CHf (space group Fm-3m, cubic), cell parameters taken from TaC | DFT-r2SCAN | DOS near E$_F$ (about ±0.2 eV) 0.120 states/eV per atom
C15 ScAl2 (space group Fd-3m) | DFT-PBE (remark: doubtful) | DOS near E$_F$ (about ±0.2 eV) 0.601 states/eV per atom
Mg$_2$O$_2$PSc (space group I4/mmm, tetragonal), at p = 16 GPa | r²SCAN+rVV10 | DOS near E$_F$ (about ±0.2 eV) 0.015 states/eV per atom
BiFe$_2$LaO$_6$ (space group R3, rhombohedral), nonmagnetic calculation | DFT-PBEsol | DOS near E$_F$ (about ±0.2 eV) 1.289 states/eV per atom | E − E$_{FM}$ (reference started ferromagnetic) 432.6 meV per Fe atom
Bi$_2$CuSn (space group Pm, monoclinic) | DFT-PBEsol | DOS near E$_F$ (about ±0.2 eV) 0.518 states/eV per atom
SiSn (space group P6$_3$/mmc, hexagonal) | revTPSS | DOS near E$_F$ (about ±0.2 eV) 0.542 states/eV per atom | average v$_F$ 9.935 10⁵ m/s
Li3Ag (space group I4/mmm) | DFT-PBEsol | DOS near E$_F$ (about ±0.2 eV) 0.379 states/eV per atom | average v$_F$ 7.732 10⁵ m/s | Hill shear modulus 10.44 GPa | VRH Young's modulus 27.92 GPa | energy relative to the P63/mmc phase -5.85 meV per atom | Poisson's ratio ν$_H$ in the Hill approximation 0.337
NWZr (space group P4/nmm, tetragonal) | DFT-r2SCAN | DOS near E$_F$ (about ±0.2 eV) 0.893 states/eV per atom
AuZn4Al5 (space group Cm) | SCAN | DOS near E$_F$ (about ±0.2 eV) 0.313 states/eV per atom
BaBi$_2$CaSb$_2$ (space group Cm, monoclinic) | DFT-PBE | DOS near E$_F$ (about ±0.2 eV) 0.494 states/eV per atom
Pt (space group Fm-3m, cubic) | DFT-PBEsol | DOS near E$_F$ (about ±0.2 eV) 1.786 states/eV per atom | average v$_F$ 4.307 10⁵ m/s | Hill shear modulus 68.08 GPa | VRH Young's modulus 189.4 GPa | elastic modulus C$_{11}$ 360.8 GPa | elastic modulus C$_{12}$ 255.3 GPa; vs expt.: shear modulus = 63.12 GPa (298 K, quasi-isotropic), Young's modulus = 170 GPa (fcc, 293 K), C11 = 347 GPa (cubic, single crystal, 298 K), C12 = 245.8 GPa (single crystal, 300 K, inelastic X-ray scattering)
D022 Al$_3$Ta, at p = 4 GPa | SCAN | DOS near E$_F$ (about ±0.2 eV) 0.119 states/eV per atom
Cd$_2$LaN$_4$Ta (space group I-4m2, tetragonal) | DFT-PBEsol | DOS near E$_F$ (about ±0.2 eV) 0.067 states/eV per atom
InO$_6$Sr$_2$V (space group P4/mmm, tetragonal) | r²SCAN+rVV10 | DOS near E$_F$ (about ±0.2 eV) 0.076 states/eV per atom
Au$_2$Si (space group P6$_3$/mmc, hexagonal) | DFT-PBEsol | DOS near E$_F$ (about ±0.2 eV) 0.285 states/eV per atom
Co$_4$HfSi$_4$Zr (space group C2/m, monoclinic), biaxially strained by +1% in the (010) plane | WC | DOS near E$_F$ (about ±0.2 eV) 0.529 states/eV per atom
fcc Ru | DFT-PBEsol | DOS near E$_F$ (about ±0.2 eV) 1.040 states/eV per atom | average v$_F$ 7.028 10⁵ m/s | Hill shear modulus 199.7 GPa | VRH Young's modulus 502.2 GPa | elastic modulus C$_{11}$ 518.8 GPa | elastic modulus C$_{12}$ 257.5 GPa; vs expt.: Ru (P63/mmc): shear modulus = 172 GPa, Young's modulus = 414 GPa (static)
perovskite CMgNi$_3$, biaxially strained by -2.4% in the (001) plane | DFT (LDA) | DOS near E$_F$ (about ±0.2 eV) 0.799 states/eV per atom | energy difference ΔE with respect to the unstrained lattice 17.61 meV per atom | average in-plane normal stress (+ tensile, − compressive) -11.76 GPa
Pd3Ag2CuSn2 (space group Pmm2) | DFT-PBEsol | DOS near E$_F$ (about ±0.2 eV) 0.383 states/eV per atom
Nb2S2SeTe (space group P3m1), on the lattice of Mo2S2SeTe | PBE+D3(BJ) | DOS near E$_F$ (about ±0.2 eV) 1.096 states/eV per atom
Ga$_2$GeSe$_4$ (space group R-3m, rhombohedral) | r²SCAN+rVV10 | DOS near E$_F$ (about ±0.2 eV) 0.166 states/eV per atom
GeNi$_2$Si (space group P2$_1$/m, monoclinic), biaxially strained by -1.6% in the (100) plane | DFT (LDA) | DOS near E$_F$ (about ±0.2 eV) 0.280 states/eV per atom
Al$_5$MoTi$_2$ (space group Pmm2, orthorhombic) | DFT-PBE | DOS near E$_F$ (about ±0.2 eV) 0.584 states/eV per atom
Ga$_4$Na (space group I4/mmm, tetragonal), (001)-plane biaxial strain: -3.6%, cell clamped out of plane | DFT-PBE | DOS near E$_F$ (about ±0.2 eV) 0.196 states/eV per atom | energy difference ΔE with respect to the unstrained lattice 14.90 meV per atom | average in-plane normal stress (+ tensile, − compressive) -3.770 GPa